Compound & Space group & System & expt. & Functional & Remark & Result \\
\hline
Cr$_{3}$NbZr$_{2}$N$_{6}$ & P3m1, no. 156 & - & - & r2SCAN & - & N(E) within ~0.4 eV of E$_{F}$ 0.256 states/eV per atom; spin polarization around the Fermi energy -10.39 %; largest local spin magnetic moment μ$_{spin}$ 2.393 μB \\
Zn8Sn & I4/mmm & on the lattice of Cu8Sn & - & PET-OMat-S (machine-learned potential) & - & B$_{0}$ 188 GPa \\
Bi$_{3}$Se$_{4}$ & R$\bar{3}$m, no. 166 & - & - & LDA & - & N(E) within ~0.2 eV of E$_{F}$ 0.411 states/eV per atom \\
LiIn$_{5}$S$_{4}$Se$_{4}$ & P$\bar{4}$2m, no. 111 & - & - & OFR2 & - & calculated band gap E$_{g}$ 1.30 eV \\
CoGe & P6$_{3}$/mmc, no. 194 & initial space group P63/mmc & CoGe (Ni3Sn4 type, C2/m): density = 8.24 g/cm³ (pycnometric) & r2SCAN & - & D$_{calc}$ 8.177 g/cm3; average nearest-neighbor distance ⟨d$_{NN}$⟩ 2.380 Å; cell length a 3.490 Å; c lattice constant 5.065 Å; closest interatomic contact involving cobalt 2.380 Å \\
La$_{2}$Ni$_{4}$CuSi$_{3}$ & P$\bar{4}$m2, no. 115 & - & - & WC & - & calculated band gap E$_{g}$ 0.00 eV \\
BaSe & Pm-3m & - & - & LDA & - & hole effective mass (harmonic mean over directions) 0.297 m0 \\
CrSe & Cmcm, no. 63 & - & - & PBEsol & - & magnetic moment 1.70 μB/atom \\
AlInTe3 & R3m & - & - & PET-OMat-S+D3(BJ) (machine-learned potential) & without LO-TO splitting & highest optical phonon frequency at Γ 281 cm^-1 \\
In$_{5}$Ga$_{3}$Bi$_{8}$ & C2/m, no. 12 & - & - & SevenNet-l3i5 (machine-learned potential) & - & lowest ω$_{opt}$(Γ) (< 0 if imaginary) -31.22 cm^-1 \\
Mn$_{2}$Ir$_{2}$Co$_{2}$GaSi & P$\bar{4}$m2, no. 115 & - & - & PBEsol & - & formation energy from the elements -0.37 eV per atom \\
SrV$_{2}$O$_{6}$ & P$\bar{3}$1m, no. 162 & - & - & TM & - & formation energy from the elements -2.58 eV per atom \\
MnPdNi & C2/m, no. 12 & external pressure of 5 GPa & - & r2SCAN & - & longest Mn–neighbour distance in the first coordination sphere 2.792 Å; relative change in volume ΔV/V$_{0}$ -2.971 % \\
InAl$_{4}$P$_{4}$As & Imm2, no. 44 & - & - & HSE06 & - & calculated band gap E$_{g}$ 1.95 eV \\
MoWAl6 & C2/m & - & - & WC & - & N(E) within ~0.2 eV of E$_{F}$ 0.532 states/eV per atom; spin polarization around the Fermi energy 0.73 %; largest local spin magnetic moment μ$_{spin}$ 0.342 μB \\
Si & Ia$\bar{3}$, no. 206 & uniaxial [001] strain of +1.2% & unstrained Si (Ia-3): volume = 18.26 Å³/atom (diffraction) & LDA & - & average volume per atom 17.8 Å^3/atom \\
ZrCo5 & F-43m & -1.2% uniaxial strain along [111] & - & PBEsol & - & N(E) within ~0.2 eV of E$_{F}$ 1.298 states/eV per atom; spin polarization around the Fermi energy -71.17 %; largest local spin magnetic moment μ$_{spin}$ 1.655 μB; magnetocrystalline anisotropy energy (positive for an easy axis) -0.020 meV atom⁻¹; MCA energy density (+ easy axis, − easy plane) -0.265 MJ/m³; orbital part of the moment on the most strongly magnetic element 0.072 μB \\
MoCo$_{2}$Ni & P4/mmm, no. 123 & - & - & LDA & doubtful: the average over energy may be far from the value at the Fermi level itself, and can even change the other way & N(E) within ~0.2 eV of E$_{F}$ 0.789 states/eV per atom \\
Pb$_{3}$Sn$_{2}$S$_{2}$Te$_{3}$ & R3m, no. 160 & - & - & r2SCAN0 & - & calculated minimum direct energy gap 1.372 eV \\
Cu$_{4}$Ag$_{3}$Sn$_{3}$ & P3m1, no. 156 & at the lattice parameters of Cu$_{4}$In$_{3}$Sn$_{3}$ & - & PBEsol & doubtful & N(E) within ~0.2 eV of E$_{F}$ 0.376 states/eV per atom \\
CoPd$_{7}$ & Fm$\bar{3}$m, no. 225 & - & - & SevenNet-0 (machine-learned potential) & - & lowest ω$_{opt}$(Γ) (< 0 if imaginary) 46.85 cm^-1 \\
FeCo$_{2}$Sn & P4/mmm, no. 123 & - & - & PBEsol & - & formation energy from the elements 0.03 eV per atom \\
Fe$_{2}$CdSi & P4/mmm, no. 123 & - & - & r2SCAN & doubtful: it relaxed to a cell whose proportions differ from the given one's by over 8% & lowest ω$_{opt}$(Γ) (< 0 if imaginary) 105.5 cm^-1 \\
Y$_{3}$Co$_{3}$Sn & Cmcm, no. 63 & - & - & PBEsol & - & average volume per atom 19.2 Å^3/atom \\
B6P3AsSb2 & P3m1 & - & - & GW (G₀W₀@HSE06) & - & calculated minimum direct energy gap 2.133 eV \\
CdZn2BiSb & P-3m1 & - & - & PBEsol & - & average volume per atom 24.2 Å^3/atom \\
Hf$_{5}$W$_{2}$ & R$\bar{3}$m, no. 166 & - & - & r2SCAN+D3(BJ)-ATM+SOC & doubtful: the cells may differ in a second way, such as a distortion that only some of them made, so their differences needn't come from the stated change & N(E) within ~0.2 eV of E$_{F}$ 1.321 states/eV per atom \\
Cs2NbI6 & Fm-3m & - & - & r2SCAN & - & average volume per atom 44.0 Å^3/atom \\
MgTiCdGa & Pmmm, no. 47 & biaxial ε$_{∥}$ = -1.5%, (010) plane & - & vdW-DF2 & - & optical reflectance for 589 nm light 51.87 %; n(589 nm) 3.872; 589 nm extinction coefficient 2.906; n(193 nm) 0.401; 193 nm extinction coefficient 2.159 \\
FeMnSb$_{2}$O$_{8}$ & Cmmm, no. 65 & - & - & r2SCAN & - & magnetic moment 0.75 μB/atom \\
YFeIn & C2/m, no. 12 & - & - & PET-OMat-S (machine-learned potential) & - & average volume per atom 21.4 Å^3/atom \\
Cs4CdIn2Cl12 & R-3m & - & - & r2SCAN & - & D$_{calc}$ 3.765 g/cm3; average nearest-neighbor distance ⟨d$_{NN}$⟩ 2.766 Å; cell length a 7.376 Å; c lattice constant 36.48 Å; avg. NN distance at the In site (6 neighbors) 2.552 Å \\